formula	symmetry	case	experiment	functional	remark	result
Rb2PdP2	Cmcm	(100) surface, 6.5 Å film	-	vdW-DF-C09	-	E_vac − E_VBM 1.01 eV
TlSe-type GaInSe2	-	(100) surface, slab thickness = 4.0 Å	-	DFT-r2SCAN	-	calculated energy gap 0.24 eV
Ta5W	Cmmm	(010) surface, slab thickness = 6.9 Å	-	DFT-HSE06	-	calculated energy gap 0.00 eV
CoRuSi3W	Pmm2	-	-	PBEsol+DMFT	-	largest paramagnetic-state d-shell local moment at long times 0.060 μB; largest instantaneous d-shell magnetic moment 1.427 μB; mass enhancement factor 1.068
alpha-Po	-	(311) surface, slab thickness = 7.0 Å	-	optPBE-vdW	-	mean density of states in a window of roughly ±0.2 eV centred on EF 0.702 states/eV per atom
O7SrV3	Pmmn	indium dopant on a vanadium site (In_V) (10-fold site), on 1 of 12 sublattice sites	-	DFT-r2SCAN	-	total spin moment ms of the cell 10 μB; maximum site-projected spin moment 0.776 μB
Fe4Pd4Ni	I4/mmm	(001) surface, 7.2 Å film	-	DFT-r2SCAN	-	mean NN distance 2.516 Å; slab thickness between the outermost nuclei 5.459 Å; closest atom–atom distance 2.446 Å
Co2La6Pd	P-31m	(11-20) surface, slab thickness = 3.5 Å	-	DFT-r2SCAN	-	mean NN distance 2.523 Å; slab thickness between the outermost nuclei 1.362 Å; closest atom–atom distance 2.392 Å
AgNaSe4Y2	P2/m	-	-	DFT-HSE06	-	calculated widest gap in the density of states around EF 2.538 eV; calculated E_LUMO − E_HOMO 2.538 eV
GeSi	Imm2	bismuth dopant on a germanium site (BiGe) (next to 4 Si), on 1 of 16 sublattice sites	-	DFT-r2SCAN	-	a-axis lattice constant 7.907 Å; b 7.903 Å; unit-cell parameter c 11.15 Å; avg. dopant–NN distance (4 neighbors) 2.643 Å; relative change in volume per atom 2.126 %
AsB4P2Sb	P-4m2	neutral antimony-on-boron antisite (SbB) (next to 2 P and 2 Sb), 32-atom host supercell	-	DFT-r2SCAN	-	mean radial displacement of the defect's first coordination shell (positive outward) 0.423 Å; greatest distance moved by any host atom 0.584 Å
ClHLu	-	carbon dopant on a hydrogen site (CH) in a sheet, on 1 of 8 sublattice sites	-	HSE12	doubtful: the run may have ended in a false, metastable or unconverged electronic or spin state	E_vac − E_VBM 4.12 eV
CuMg4Pt5	P4/mmm	-	-	MACE-MPA-0 (machine-learned potential)	-	formation energy per atom -0.72 eV/atom
GeO4Zr	I41/amd	-	a = 6.694, c = 6.265 Å (powder, X-ray diffraction)	DFT-HSE06	-	a-axis lattice constant 6.701 Å; unit-cell parameter c 6.257 Å; D_calc 5.386 g cm⁻³; mean NN distance 1.804 Å; closest atom–atom distance 1.740 Å
Sc2Te4Y	C2/m	-	-	SevenNet-l3i5 (machine-learned potential)	without LO-TO splitting	ω_max(Γ) 230 1/cm
W2N3	P63/mmc	As substituting for N (3-fold site), 1 in 24	-	optB88-vdW	-	mean density of states in a window of roughly ±0.4 eV centred on EF 0.339 states/eV per atom